Computed values

Mg3CdHgSSe4 (space group Pm) / PBEsol / directionally averaged hole effective mass (harmonic mean): 0.261 m₀
Ag5CuSn2 (space group Pm), -3.6% uniaxial strain along [001] / PBE+D3 / average volume per atom: 17.9 Å3/atom
NaAg4Bi2 (space group R-3m) / WC / D(E) averaged from about 0.2 eV below to about 0.2 eV above EF: 0.283 states/eV per atom
MgCu2O3 (space group P3m1) / PBE / ΔHf: -1.15 eV atom⁻¹
TaNbCN (space group Pm), ε_biax = -1% in the (001) plane / PW91 / D(E) averaged from about 0.2 eV below to about 0.2 eV above EF: 0.544 states/eV per atom / total energy per atom referenced to zero strain: 5.011 meV atom⁻¹ / mean in-plane stress σ∥ (positive = tensile): -7.270 GPa
In3AlSb4 (space group Pmm2), ε_biax = +0.75% in the (100) plane / PBEsol / longest In bond length in the first coordination shell: 2.832 angstrom / ε⊥ (normal to the (100) plane): -0.501 %
TiSn2S6 (space group P-3m1) / PET-OMat-S+D3(BJ) (machine-learned potential) / bulk modulus: 37 GPa
WMo3 (space group P2/m) / SCAN / D(E) averaged from about 0.2 eV below to about 0.2 eV above EF: 0.505 states/eV per atom / avg. Fermi velocity vF: 7.869 10⁵ m/s
Pb3SnRu2O9 (space group P4/mmm), +1.5% biaxial strain in the (001) plane / PBEsol / total magnetic moment per atom: 0.25 μ_B/atom
ZrPtSi (space group Pnma) / PBE / lattice constant a: 6.648 angstrom / b-axis length: 3.926 angstrom / length of lattice vector c: 7.610 angstrom / crystal density: 10.51 g/cm³ / mean NN distance: 2.589 angstrom; vs experiment: a = 6.597, b = 3.902, c = 7.54 Å (295 K, diffraction, on the paper's own axes)
LaMnRuSi2 (space group I-4m2), +3% strain along [100], no Poisson relaxation / PBEsol / total magnetic moment per atom: 0.49 μ_B/atom
AgCrSSe (space group R3m), +1% [0001] uniaxial strain / PET-OMat-S (machine-learned potential) / average volume per atom: 20.1 Å3/atom
SnPI (space group Cm), +2.25% shear strain between [010] and [001] / LDA (remark: doubtful) / conduction-band effective mass: 0.24 m₀
In3Cu5O4 (space group C2/m) / LDA / theoretical band-gap energy: 0.00 eV
Y2Fe2AlSb (space group Amm2) / SevenNet-l3i5 (machine-learned potential) / bulk modulus: 89 GPa
Au4C3 (space group R-3m), at 7.5 GPa / PBEsol / lattice constant a: 3.134 angstrom / length of lattice vector c: 33.16 angstrom / crystal density: 14.55 g/cm³ / mean NN distance: 2.072 angstrom / shortest Au–neighbor distance in the first coordination shell: 2.024 angstrom / longest Au bond length in the first coordination shell: 2.241 angstrom